DFT results

Calculations on cubic AlH6Lu (Fm-3m) with mTASK (remark: doubtful) yield a hole effective mass mh* harmonically averaged over directions of 0.829 m0.

Calculations on the (110) facet of tetragonal PbSSe2Sn2 (I4/mmm) (t_film = 14.8 Å) with DFT-LDA yield an EA of 4.04 eV.

Calculations on the (110) facet of L21 AlCo2Ti (t_film = 8.1 Å) with DFT (PBEsol) yield a work function of 4.52 eV.

With rVV10, we obtain for a sheet of MnSbTe (P3m1) (1 layer) a cleaving energy of 0.71 J/m^2.

With r2SCAN meta-GGA, we obtain for a neutral gallium-on-boron antisite in tetragonal As5BGa4 (I-4) (40-atom cell, chemical potentials of the pure elements) (remark: doubtful) a formation energy E_f of -0.85 eV.

Calculations on tetragonal Ga2Te5 (I4/m) with r2SCAN meta-GGA yield a unit cell dimension a of 8.146 Å and a lattice parameter c of 6.915 Å. When it is measured, a = 7.913, c = 6.848 Å (tetragonal).

Calculations on a neutral vacancy on the sulfur sublattice in rocksalt LaS (in the sulfur-rich limit, using a cell of 32 atoms) with DFT (PBEsol) yield a formation energy E_f of 4.94 eV.

Calculations on Ir10CoNi (Cm) with DFT (PBEsol) yield a mean atomic volume of 13.6 Å³/atom.

Calculations on a neutral Mg vacancy in SrMg2ScAu4 (R-3m) (32-atom cell) with DFT (PBEsol) yield a DOS near EF (about ±0.4 eV) of 0.549 states/eV per atom.

Calculations on Hf2Au2In (P42/mnm) with vdW-DF-cx yield a theoretical energy band gap of 0.00 eV.

With DFT (PBEsol), we obtain for an arsenic substitutional on aluminum in B2 AlCo (Pm-3m) (6.25% As-doped) a DOS near EF (about ±0.4 eV) of 0.572 states/eV per atom, a DOS spin polarization near EF of 9.10 %, a total spin magnetic moment of the cell of 1.829 Bohr magnetons and a largest single-site spin moment (m_max) of 0.133 Bohr magnetons.

Calculations on cubic MnSb2 (Pa-3) with r2SCAN meta-GGA yield a C44 of 23.20 GPa, a largest single-site spin moment (m_max) of 3.663 Bohr magnetons, a Poisson's ratio (Voigt–Reuss–Hill average) of 0.295, an isotropic aggregate VP of 3.796 km/s, a transverse acoustic velocity vT in polycrystalline form of 2.046 km/s and a θD from the mean sound velocity of 235.0 K. Experimentally, MnSb2 (Pnnm) has an ordered moment of 2.7 μB (for Mn, 4 K, powder neutron diffraction).

Calculations on a mercury substitutional on indium (12-fold site) in tetragonal Au2In2Sn3 (I4mm) (1 out of 10) with DFT (PBEsol) yield an energy of substitution of 0.03 eV.

With DFT (PBEsol), we obtain for the (11-20) facet of trigonal CdHgTe3Zn (P3m1) (t_film = 4.5 Å) an EA of 3.48 eV.

Calculations on P substituting for Te in ZrInTe (P4/nmm) (1 in 8) with HSEsol yield a DOS near EF (about ±0.4 eV) of 0.378 states/eV per atom.

Calculations on the (11-20) facet of rhombohedral AuMg4Pd3 (R-3m) (t_film = 6.7 Å) with HSE06 hybrid DFT yield a work function of 4.07 eV.